rSCAN predicts that a neutral Ge-site vacancy in GeHfN4Si [I2_12_12_1, No. 24] (calculated in a cell of 28 atoms) (remark: doubtful: the cell, or its vacuum, may be too small for this result) has a calculated largest gap near EF of 2.307 eV and a calculated electronic gap between occupied and empty levels of 0.313 eV. HSE06 hybrid DFT predicts that Ir at the Ta position in KO3Ta [Pm-3m, No. 221] (1-in-7 replacement) has a calculated largest gap near EF of 1.841 eV, a calculated electronic gap between occupied and empty levels of 0.948 eV, a cell spin magnetic moment of 2 μB and a largest local magnetic moment (spin contribution) of 1.175 μB. Measurements on KO3Ta (Pm-3m) find a band gap of 3.5 eV (n-type). HSE06 hybrid DFT gives a neutral S-on-Se antisite defect in a sheet of Hf3S3Se2Te (calculated in a cell of 36 atoms) a calculated largest gap near EF of 1.344 eV and a calculated electronic gap between occupied and empty levels of 1.344 eV. PBEsol+D3(BJ) gives Si substituting for Al (site 2 of 2) in Ga2Al3P5 [C2] (1 in 9) a calculated largest gap near EF of 1.380 eV and a calculated electronic gap between occupied and empty levels of 0.000 eV. GW (G₀W₀@PBEsol) predicts that a neutral Ga-on-In antisite (site 1 of 2) in Sc3In3Ga2N8 [C2/m] (48-atom cell) has a calculated largest gap near EF of 1.988 eV and a calculated electronic gap between occupied and empty levels of 1.988 eV. HSE06 hybrid DFT predicts that In at the Sr position in CrO6Sr2Ta [I4/m, No. 87] (1-in-8 replacement) (remark: not the ground state; doubtful) has a calculated largest gap near EF of 1.264 eV. HISS gives Cl at the F position in CaFNSr [R3m, No. 160] (1-in-13 replacement) a calculated largest gap near EF of 3.330 eV and a calculated electronic gap between occupied and empty levels of 3.330 eV. HSE06 hybrid DFT predicts that Sn at the As position (site 2 of 4) in AlAs4Ga6Sb3 [P1, No. 1] (1-in-8 replacement) has a calculated largest gap near EF of 0.647 eV and a calculated electronic gap between occupied and empty levels of 0.000 eV. mTASK predicts that Y at the Pb position in galena (PbS) (1-in-16 replacement) has a calculated largest gap near EF of 1.513 eV and a calculated electronic gap between occupied and empty levels of 0.000 eV. When undoped PbS (Fm-3m) is measured, the band gap is 0.41 eV (direct). HSE06 hybrid DFT predicts that Au substituting for Ag in AgAlO2 [Pna21] (1 in 8) has a calculated largest gap near EF of 2.328 eV and a calculated electronic gap between occupied and empty levels of 2.328 eV. Experimentally, undoped AgAlO2 (Pna21) has a band gap of 2.8 eV (powder). HSE06 hybrid DFT gives Cd at the Zn position in kesterite Cu2GeTe4Zn (1-in-4 replacement) (remark: doubtful) a calculated largest gap near EF of 0.693 eV. HSE06 hybrid DFT predicts that F at the O position (site 4 of 8) in Ge2HfO8Ti [Cm, No. 8] (1-in-24 replacement) has a calculated largest gap near EF of 3.007 eV, a calculated electronic gap between occupied and empty levels of 1.843 eV, a cell spin magnetic moment of 1 μB and a largest local magnetic moment (spin contribution) of 0.718 μB. GW (G₀W₀@HSE06) predicts that Fe at the Ca position in scheelite-type CaMoO4 [I4_1/a, No. 88] (1-in-4 replacement) has a calculated largest gap near EF of 4.157 eV and a calculated electronic gap between occupied and empty levels of 4.157 eV. In the lab, undoped CaMoO4 (I41/a) shows a band gap of 3.87 eV (powder, optical band gap). HSE06 hybrid DFT predicts that a neutral O-site vacancy (site 4 of 5) in BiLa2O5 [C2, No. 5] (calculated in a cell of 32 atoms) has a calculated largest gap near EF of 2.573 eV and a calculated electronic gap between occupied and empty levels of 2.573 eV. TPSSh predicts that a neutral Se vacancy (site 1 of 4) in Zn2SSe [Cm] (32-atom cell) has a calculated largest gap near EF of 2.346 eV and a calculated electronic gap between occupied and empty levels of 2.346 eV. GGA-PBEsol predicts that a neutral O-site vacancy in Ba2Mg2OSb2 [P6_3/mmc, No. 194] (calculated in a cell of 42 atoms) (remark: doubtful) has a calculated largest gap near EF of 0.320 eV.